First-principles data

PET-OMat-S (machine-learned potential) gives Mn1 S1 in I-4m2 (remark: doubtful) a volume of 23 Å³/atom. Experimentally, Mn1 S1 (F-43m) has a volume of 21.95 Å³/atom (diffraction).

MACE-MPA-0 (machine-learned potential) gives hcp Al in P63/mmc a volume of 16 Å³/atom. As measured, Al (Fm-3m) has a volume of 16.41 Å³/atom (diffraction).

SevenNet-l3i5 (machine-learned potential) gives K1 Na1 Nb1 O6 Sb1 in Pmmm a volume of 13 Å³/atom.

MACE-MPA-0 (machine-learned potential) gives Ge6 O1 in P-31c a volume of 18 Å³/atom.